Simulation summary

| compound | symmetry | system | functional | remark | result | experimental value |
|---|---|---|---|---|---|---|
| monoclinic Mn₃NiCu₂Al₆ | P2/m | at 4.5 GPa | GGA-PBE | - | volume 13 Å^3/atom | - |
| trigonal Al₅GaP₆ | P31m | +1.6% biaxial strain in the (0001) plane, other dimensions held | r²SCAN+D3(BJ)-ATM | without LO-TO splitting | highest Γ-point phonon frequency 426 cm-1 | - |
| trigonal Cd₃Hg₃Be₅ZnS₁₂ | P31m | -4.5% biaxial strain in the (0001) plane, other dimensions held | GLLB-SC | - | hole effective mass (harmonic mean over directions) 0.522 m_0 | - |
| orthorhombic GeSiO₄ | Cmmm | +1% uniaxial strain along [010] | GGA-PBE | - | volume 9 Å^3/atom | - |
| NaAs | P212121 | - | GGA-PBEsol | - | incompressibility 25 GPa | - |
| monoclinic PtPdNi₂Ge₄ | Pm | - | SevenNet-0 (machine-learned potential) | - | formation energy -0.4 eV/atom | - |
| cubic BaCaMgTeO₆ | F4̄3m | - | GGA-PBEsol | - | electron effective mass m* 0.36 m_0 | - |
| tetragonal Rb₂Ca₂AsSb | P4mm | - | GW (G0W0 from PBE) | - | theoretical VBM–CBM gap 2.3 eV | - |
| trigonal Cu₂InGaO₄ | P3̄m1 | on the lattice of Cu2InAlO4 | GGA-PBEsol | - | nearest-neighbor distance averaged over all atoms 1.879 Å; mean Ga-site bond distance (CN = 6) 2.012 Å | - |
| monoclinic Tl₄Ga₄SSe₇ | Pm | - | rev-vdW-DF2 | - | theoretical VBM–CBM gap 0.0 eV | - |
| wurtz-stannite Li₂CdSnS₄ | - | - | GGA-PBEsol | - | volume 22 Å^3/atom | volume 22.48 Å³/atom (296 K, diffraction) |
| MgSiO3 | R3c | - | RPBE | doubtful: it includes the strain energy of another functional's geometry | formation energy -2.4 eV/atom | MgSiO3 (enstatite (orthorhombic), Pbca): formation enthalpy -1545.6 kJ/mol (298.15 K) |
| Pb2SnSe3 | Fmmm | - | r²SCAN0 | doubtful: it includes the strain energy of another functional's geometry | total energy with respect to the P2/m-ordered phase -0.394 meV/atom | - |
| cubic MgSnAl₄O₈ | F4̄3m | - | GGA-PBE | - | volume 11 Å^3/atom | - |
| trigonal Na₂LiClBr₂ | P3m1 | - | GGA-PBEsol | - | hole effective mass (harmonic mean over directions) 1.004 m_0 | - |
| tetragonal HfWO₄ | P4/mmm | - | r²SCAN | doubtful: it includes the strain energy of another functional's geometry | formation energy -2.7 eV/atom | - |
| trigonal Sc₃InGa₂N₆ | P3m1 | - | GGA-PBEsol | - | cell parameter a 3.410 Å; c-axis length 15.97 Å; D_calc 4.885 g/cc; nearest-neighbor distance averaged over all atoms 2.021 Å | - |
| tetragonal GeBiGaTe₄ | I4̄m2 | - | GGA-PBE | - | cell parameter a 6.099 Å; c-axis length 11.71 Å; D_calc 6.571 g/cc; nearest-neighbor distance averaged over all atoms 2.965 Å | - |
| trigonal YCl | P3̄m1 | - | LDA+SOC | - | density of states within about 0.2 eV of the Fermi energy 1.369 states/eV per atom; mean carrier speed at the Fermi energy 2.014 10⁵ m/s | - |
| SnSSe | - | two-dimensional structure | HSE | doubtful | E_vac − E_VBM 6.8 eV | - |
| monoclinic MgZn₂O₃ | Cm | Cm order with 44% unlike pairs | PBEsol+D3 | - | formation energy -1.9 eV/atom | - |
| trigonal Ti₂VCN₂ | P3̄m1 | +1.6% uniaxial strain along [0001] | GGA-PBE | doubtful | density of states within about 0.2 eV of the Fermi energy 0.492 states/eV per atom; strain energy per atom 3.155 meV/atom; applied uniaxial stress (σ > 0 for tension) 6.707 GPa | - |
| orthorhombic SiSn | Pmma | - | r²SCAN | - | volume 27 Å^3/atom | - |
| trigonal SiGe | P3m1 | - | GW (G0W0 from PBE) | - | theoretical direct band gap 1.458 eV | - |
| tetragonal InAl₃As₄ | P4̄m2 | - | GFN1-xTB (tight binding) | without LO-TO splitting | highest Γ-point phonon frequency 354 cm-1 | - |
| tetragonal Hg₅S₄Te | I4̄m2 | - | PET-MAD-S 1.6 (machine-learned potential) | - | formation energy -0.2 eV/atom | - |
| orthorhombic Ge₃Si₃N₈ | Imm2 | +2% biaxial strain in the (001) plane, other dimensions held | HSE06@PBE | - | theoretical VBM–CBM gap 3.1 eV | - |
| rhombohedral Bi₃Sb | R3m | - | PET-OMAD-S (machine-learned potential) | - | lowest zone-centre optic mode frequency (negative when imaginary) 49.36 cm-1 | - |
| alpha-Al₂O₃ | R3̄c | - | rigid-ion Morse (force field) | - | relative energy vs. the C2/m polymorph -32.57 meV/atom | - |
| orthorhombic GeSi₇ | Pmm2 | - | LDA | - | lowest zone-centre optic mode frequency (negative when imaginary) 109.5 cm-1 | - |
| trigonal Cd₃STe₂ | P3̄m1 | - | revPBE | - | theoretical VBM–CBM gap 0.0 eV | - |
| β-LiAl | Fd-3m | - | GGA-PBE | - | density of states within about 0.2 eV of the Fermi energy 0.187 states/eV per atom; mean carrier speed at the Fermi energy 5.497 10⁵ m/s | - |